[r²SCAN+rVV10] Cr2InAs3 in Immm: computed band gap = 0.0 eV
[HSE06] Cs6BeGe8 in #42: computed band gap = 1.4 eV
[r2SCAN] GdIrO3 in #74: computed band gap = 0.0 eV
[r²SCAN+U+rVV10] PrCu3ScTc3O12 in R-3 (remark: 4f levels left out): computed band gap = 0.6 eV
[HSE06] TlFeTe2 in #43: computed band gap = 1.3 eV [lab value: TlFeTe2 (phase not stated): band gap 0.42 eV (electrical conductivity vs temperature)]
[r2SCAN] TiO2 in #137: computed band gap = 3.6 eV [lab value: TiO2 (phase not stated): band gap 3.2 eV (pure)]
[r²SCAN+U] Ti2V2O7 in #12: computed band gap = 1.5 eV
[r2SCAN] Ba3CaH7 in #63: computed band gap = 0.0 eV
[r²SCANh] SrFe2ScAsO3 in #107: computed band gap = 1.8 eV
[HSE06] Si2OI6 in #148: computed band gap = 3.9 eV
[r2SCAN] SiB2O5 in #40: computed band gap = 6.4 eV
[r2SCAN] Li3PO4 in P-43n: computed band gap = 6.4 eV [lab value: Li3PO4 (Pnma): optical gap 8.37 eV (single crystal, 78 K, optical absorption edge at K = 100 cm-1)]